First-principles data

## antifluorite Mg2Sn (space group Fm-3m)
GGA-PBE results
mean atomic volume: 26.4 Å³/atom
expt.: volume = 25.80 Å³/atom (diffraction)

## tetragonal CaHgF4 (space group I4_1/amd, no. 141)
r²SCAN+rVV10 results
mean atomic volume: 13.7 Å³/atom

## monoclinic RuReBr2Cl4 (space group C2/m, no. 12)
r2SCAN meta-GGA results
mean atomic volume: 27.1 Å³/atom

## orthorhombic GdAu2 (space group Cmcm, no. 63)
r2SCAN meta-GGA results
mean atomic volume: 21.8 Å³/atom

## tetragonal CaCdO2 (space group I4_1/amd, no. 141)
HSE06 hybrid DFT results
mean atomic volume: 13.4 Å³/atom

## K3AcO3 (space group Pm-3m)
r2SCAN meta-GGA results
mean atomic volume: 21.0 Å³/atom

## KMgAlF6 (space group F-43m)
GGA-PBE results
mean atomic volume: 13.0 Å³/atom

## trigonal LiMn2Sb2 (space group P-3m1, no. 164)
r2SCAN meta-GGA results
mean atomic volume: 23.9 Å³/atom

## hexagonal SrAgP (space group P6_3/mmc, no. 194)
GGA-PBEsol results
mean atomic volume: 22.5 Å³/atom
expt.: volume = 23.09 Å³/atom (diffraction)

## Rh3P2 (space group P-4m2)
r2SCAN meta-GGA results
mean atomic volume: 13.9 Å³/atom

## orthorhombic Hf2Co7 (space group Fmmm, no. 69)
r2SCAN meta-GGA results
mean atomic volume: 12.8 Å³/atom

## Rb2AgInCl6 double perovskite (space group Fm-3m)
HSEsol results
mean atomic volume: 27.4 Å³/atom

## LuY(BO3)2 (space group P21)
GGA-PBE results
mean atomic volume: 11.8 Å³/atom

## trigonal Bi2Mn2Se5 (space group P-3m1, no. 164)
r2SCAN meta-GGA results
mean atomic volume: 25.7 Å³/atom

## Rb2AgTmCl6 (space group Fm-3m)
r²SCAN+rVV10 results
mean atomic volume: 28.8 Å³/atom

## hexagonal NiRu2Be3 (space group P6_3/mmc, no. 194)
r2SCAN meta-GGA results
mean atomic volume: 9.9 Å³/atom

## triclinic HP2O2F3 (space group P-1, no. 2)
r²SCAN+D4 results
mean atomic volume: 14.8 Å³/atom

## rhombohedral MnPdF6 (space group R-3, no. 148)
r2SCAN meta-GGA results
mean atomic volume: 12.2 Å³/atom

## hexagonal VO (space group P-62m, no. 189)
r2SCAN meta-GGA results
mean atomic volume: 10.3 Å³/atom
expt.: VO (Fm-3m): volume = 8.74 Å³/atom (diffraction)

## Ta2SeI6 (space group P-1)
r²SCAN+rVV10 results
mean atomic volume: 35.9 Å³/atom

## TiVO3 (space group R3c)
r²SCAN+U+rVV10 results
mean atomic volume: 10.3 Å³/atom

## rhombohedral Ca2Zn2SnN4 (space group R-3m, no. 166)
r2SCAN meta-GGA results
mean atomic volume: 12.6 Å³/atom

## trigonal K4Cu2Sb3Te8 (space group P-3m1, no. 164)
r2SCAN meta-GGA results
mean atomic volume: 33.0 Å³/atom

## Ba9P4Br6 (space group C2/m)
r2SCAN meta-GGA results
mean atomic volume: 39.6 Å³/atom